1. Al₂Pd₈Hf (space group #71), (010)-oriented surface, 10.3 Å thick film: HSE calculated band gap 0.00 eV
2. Al₂Ga₂Mg (space group #139): AM05 (remark: doubtful) DOS within ~0.4 eV of E_F 0.293 states/eV per atom
3. SnSrF₆ (space group #225), (001)-oriented surface, 13.1 Å thick film: SevenNet-l3i5 (machine-learned potential) surface energy per unit area 0.33 J m-2
4. GdFeSi (space group P4/nmm): GGA-PBEsol DOS within ~0.4 eV of E_F 0.925 states/eV per atom, spin polarization around the Fermi energy -5.12 %, maximum site-projected spin moment 7.061 Bohr magnetons
5. CrTi₃Zr₂N₆ (space group #38), neutral missing Ti atom (site 3 of 3), 24 atoms per supercell, pure elements as reference: HSE (remark: doubtful: it includes the strain energy of another functional's geometry) E_f 2.89 eV
6. GaCoZr₄ (space group #124), (101)-oriented surface, 4.1 Å thick film: PET-OMat-S (machine-learned potential) surface energy per unit area 1.59 J m-2
7. CeSrI₄ (space group #15), (100)-oriented surface, 8.3 Å thick film: GGA-PBEsol average nearest-neighbor distance ⟨d_NN⟩ 3.146 angstrom, z_max − z_min of the slab's atomic positions 9.412 angstrom, minimum interatomic distance 3.096 angstrom
8. GaCoRhNb (space group #216): HSE (remark: doubtful) calculated band gap 0.31 eV
9. Al₄Mo₂Sc (space group #139), neutral C at an interstitial site, 28 atoms per supercell, pure elements as reference: LAK (remark: doubtful: it includes the strain energy of another functional's geometry) E_f 1.62 eV
10. In2Sb2Se3Te3 (space group P1), sheet, 2 layers: rVV10 (remark: doubtful) workfunction 5.38 eV
11. Zn₂SnMgO₄ (space group #8), neutral missing Zn atom (site 1 of 2), 32 atoms per supercell: r²SCAN mean outward relaxation of the nearest neighbours around the defect 0.332 angstrom, largest displacement magnitude among host-lattice atoms 0.800 angstrom
12. AlW₃Mo₂ (space group #8): EAM (force field) average volume per atom 16.1 Å^3/atom
13. SnCr₂MnO₆ (space group #146), Bi at the Mn position, 1 of 4 replaced: r²SCAN a-axis length 5.237 angstrom, lattice parameter c 13.88 angstrom, average bond length at the dopant site (6 nearest neighbors) 2.337 angstrom, change in cell volume per atom 3.093 %
14. ordered NbNiGe₀.₅Si₀.₅ (space group #26), (010)-oriented surface, 14.2 Å thick film: LDA (remark: doubtful: it includes the strain energy of another functional's geometry) surface energy per unit area 2.71 J m-2
15. InGa4As4Sb (space group Cm): LDA (remark: doubtful: it includes the strain energy of another functional's geometry) formation enthalpy -0.25 eV atom⁻¹
16. Y2Nb2C3 (space group P-1), neutral C vacancy (next to 2 Nb), 35-atom cell, from the pure elements: GGA-PBEsol E_f 1.59 eV
17. ordered SrScAgTe₀.₅Se₂.₅ (space group #8): r²SCANh median photon energy of the optical transitions 5.365 eV
18. Al₃Co₃Ta₂ (space group #115), Fe at the Co position (next to 6 Al, 2 Co and 4 Ta), 1 of 12 replaced: HSE (remark: doubtful: the cell isn't fully relaxed) DOS within ~0.4 eV of E_F 0.282 states/eV per atom, spin polarization around the Fermi energy -12.77 %, cell spin magnetic moment 27.71 Bohr magnetons, maximum site-projected spin moment 3.312 Bohr magnetons
19. Cs₃H₂F (space group #139), (110)-oriented surface, 12.2 Å thick film: HSE VBM depth below vacuum 3.67 eV
20. FeNaCs₂Cl₆ double perovskite (space group #225): SevenNet-0 (machine-learned potential) average volume per atom 28.6 Å^3/atom [measured: volume = 27.64 Å³/atom (300 K, diffraction)]
21. Al₄Ga₄N₇P (space group #6), Ge at the Al position (site 1 of 4), 1 of 8 replaced: r²SCAN a-axis length 5.583 angstrom, unit-cell parameter b 3.246 angstrom, lattice parameter c 10.63 angstrom, average bond length at the dopant site (3 nearest neighbors) 2.017 angstrom, change in cell volume per atom 0.865 %
22. MgMnBi2S4Cl2 (space group C2/m), neutral Bi vacancy, 30-atom cell: r²SCAN (remark: not the ground state) mean outward relaxation of the nearest neighbours around the defect 0.120 angstrom, largest displacement magnitude among host-lattice atoms 0.324 angstrom
23. Ir₂Ba₂BGe₂ (space group #12), (010)-oriented surface, 10.7 Å thick film: r²SCAN calculated band gap 0.00 eV
24. Pd₉PtNb₂ (space group #123), neutral Pt-on-Nb antisite defect, 24 atoms per supercell, pure elements as reference: r²SCAN (remark: doubtful) E_f 1.45 eV